At the LDA level, C18H8N4O2 [C2/m, #12] shows a volume of 9.0 Å³/atom. As measured, it has a volume of 10.04 Å³/atom (296 K, diffraction).
According to PET-MAD-S 1.6 (machine-learned potential), A15 Mo3Pt [Pm-3n] has a volume of 15.5 Å³/atom. When it is measured, the volume is 15.50 Å³/atom (diffraction).
At the rev-vdW-DF2 level, W2HfO8 [P-3m1, #164] (-1% isotropic strain within the (0001) plane) shows a volume of 16.3 Å³/atom.
According to rMS-RPBEl, Y2BiC2 [I4/mmm] has a volume of 20.9 Å³/atom.